Simulation summary

CuPt-ordered Ga2PAs, +2.4% axial strain along [0001] at fixed cross-section by PBEsol+SOC -> computed direct band gap 0.380 eV; vs lab value: GaP0.5As0.5 (alloy, F-43m): smallest direct gap = 2.04 eV (polycrystal, 1e+17 carriers per cm³, 300 K, electroreflectance)
h-BN in P6_3/mmc, -3% biaxial strain parallel to (0001), zero out-of-plane strain by LDA -> computed direct band gap 3.628 eV; vs lab value: BN (hexagonal (h-BN), P63/mmc): smallest direct gap = 6.4 eV (film, 300 K, photocurrent spectroscopy)
MgZnO2 in P3m1, [11-20] axis strained uniaxially by -2.4% by HSE06@PBE -> computed direct band gap 3.416 eV; vs lab value: MgZnO2 (alloy, P63mc): band gap = 4.5 eV (film)
Pb2HfTiO6 in P4/mmm by r2SCAN -> computed direct band gap 1.997 eV